Co3Cu in P-6m2, No. 187
functional: DFT-PBEsol
orbital magnetic moment μL of the most magnetic species: 0.071 μ_B

γ-CsPbI3
functional: TASK
theoretical minimum vertical band gap: 3.821 eV

Ir3CuAl4 in P2/m, No. 10
functional: DFT-PBEsol
heat of formation: -0.67 eV/atom

W in P63/mmc, No. 194
functional: EAM (force field)
volume: 14.5 A^3/atom
observed: W (Im-3m): volume 15.85 Å³/atom (298 K, diffraction)

Ru9Al in P-6m2, -1.5% biaxial strain in the (11-20) plane
functional: DFT-PBEsol
volume: 13.1 A^3/atom

K2TeCl4I2 in I4/mmm, No. 139
functional: DFT (LDA)
wavenumber of the lowest-lying optical phonon at the Brillouin zone centre (negative if imaginary): -64.14 cm-1

MnAg2Ga in P4/mmm, No. 123
functional: DFT (LDA)
near-Fermi-level density of states (DOS, window half-width ≈ 0.4 eV): 0.478 states/eV per atom
highest spin magnetic moment among all atomic sites: 3.204 μ_B

Cu3Au-type HfPt3
functional: DFT-HSE06
near-Fermi-level density of states (DOS, window half-width ≈ 0.2 eV): 0.052 states/eV per atom
Hill-averaged shear modulus GH: 125.2 GPa
modulus of elasticity (Hill average): 322.1 GPa
C11: 383.7 GPa
C12: 185.2 GPa
C44: 146.2 GPa